Q: What does PBE give for bismuth telluride in Pnma?
A: The volume per atom is 37.9 A^3/atom.
Measurements on Bi2Te3 (R-3m) find a volume of 33.87 Å³/atom (diffraction).

Task: estimate the r²SCAN+U result for Co3BO6 in P21.
Answer: net spin moment 0.00 μB/atom

Task: estimate the r²SCAN+U result for K2V2O5 in P4/mmm.
Answer: volume per atom 13.0 A^3/atom

Task: estimate the r2SCAN result for Al2CrSe4 in I4/m.
Answer: density 3.97 g/cm³, energy above the lowest-energy combination of other phases 47 meV/atom and energy of cohesion 3.86 eV/atom

Q: What does r²SCAN+U give for Co2F3O in P2_1?
A: The net spin moment is 0.00 μB/atom.

Task: estimate the r²SCAN+rVV10 result for double perovskite AgBr6Cs2Ga in Fm-3m.
Answer: net spin moment 0.00 μB/atom

Q: What does r²SCAN linear response give for CoKNNa in Pmmm?
A: The linear-response magnon bandwidth W is 637 meV, the Weiss temperature from linear-response exchange parameters is -1221 K, the magnon velocity from linear response is 336.7 km s⁻¹ and the molecular-field Néel point from a linear-response calculation is 1455 K.

Task: estimate the G₀W₀@HSE06 result for MnB2O4 in C2/c (start: HSE06).
Answer: Eg (G0W0/HSE06) 7.87 eV, G0W0/HSE06 lowest spin-allowed direct bandgap 8.07 eV, spin splitting of the conduction band edge (HSE06+G0W0) 0.00 eV and VBM spin splitting (G0W0, HSE06 starting point) 0.00 eV

Task: estimate the r2SCAN result for CsLaMgSTe2 in Cmcm.
Answer: volume per atom 36.8 A^3/atom

Task: estimate the r2SCAN result for GaLiO6Pd2 in C2.
Answer: E_f -1.14 eV/atom

Task: estimate the r²SCAN+rVV10 result for As3O4F in P1.
Answer: E_f -1.45 eV/atom

Q: What does PBE give for BeF6MgNa2 in Fm-3m?
A: The volume per atom is 10.6 A^3/atom.

Task: estimate the HSE06 result for In2Ni7O26Si8 in P1.
Answer: net spin moment 0.14 μB/atom

Task: estimate the r²SCAN+rVV10 result for Ba4LiN7W2 in P2/c.
Answer: E_f -1.14 eV/atom

Task: estimate the r²SCAN+rVV10 result for KSr2Cl5 in I4/mcm.
Answer: net spin moment 0.00 μB/atom

Q: What does r²SCAN+U give for CrF6HgK2 in Fm-3m?
A: The density is 4.37 g/cm³ and the energy above the lowest-energy combination of other phases is 152 meV/atom.

Task: estimate the r2SCAN result for L12 TaIr3 in Pm-3m.
Answer: density 21.24 g/cm³, energy above the lowest-energy combination of other phases -160 meV/atom, energy of cohesion 8.08 eV/atom and total DOS at the Fermi energy 0.28 per eV per atom
Experiment gives TaIr3 (Pm-3m) a density of 20.6 g/cm³ (approximate).

Task: estimate the r2SCAN result for KLiNi2O4 in C2/m.
Answer: E_f -1.39 eV/atom

Task: estimate the HSEsol result for Se4SiSr2 in Ama2.
Answer: E_f -1.57 eV/atom

Task: estimate the r2SCAN result for FeLaNi4 in P6_222.
Answer: volume per atom 14.4 A^3/atom

Q: What does PBE give for F6IrLu in R-3?
A: The net spin moment is 0.00 μB/atom.

Q: What does r2SCAN give for CoMn2NiTe4 in P1 (remark: the magnetic order is undecided)?
A: The largest site-resolved magnetic moment is 4.29 μ_B and the saturation magnetization is 0.26 T.

Q: What does HSEsol give for Mg2Se4Si in Pnma (no spin)?
A: The computed smallest direct gap is 3.01 eV and the density is 4.07 g/cm³.

Q: What does r²SCAN+rVV10 give for AgBi2CsFr4 in R-3m?
A: The net spin moment is 0.00 μB/atom.

Q: What does r2SCAN give for Cl6CoCs2V in P-3m1?
A: The E_f is -1.83 eV/atom.

Task: estimate the HSE06 result for silver(II) sulfate in C2/c.
Answer: volume per atom 15.0 A^3/atom

Task: estimate the HSE06 result for CsBaBiPoO6 in F-43m.
Answer: computed E_gap 0.00 eV

Q: What does r2SCAN give for BLi2Mg2N3 in P-4m2?
A: The volume per atom is 11.6 A^3/atom.

Q: What does r2SCAN give for Mo2Si6W in C222?
A: The net spin moment is 0.00 μB/atom.

Task: estimate the PBE result for Co2Mn3Si3 in Pn-3m.
Answer: E_f -0.41 eV/atom

Q: What does r2SCAN give for KPtTl in P4/nmm?
A: The E_f is -0.23 eV/atom.

Task: estimate the PBE result for SbZr3 in Pm-3n.
Answer: density 7.40 g/cm³, energy above the lowest-energy combination of other phases 79 meV/atom, energy of cohesion 5.74 eV/atom and total DOS at the Fermi energy 1.43 per eV per atom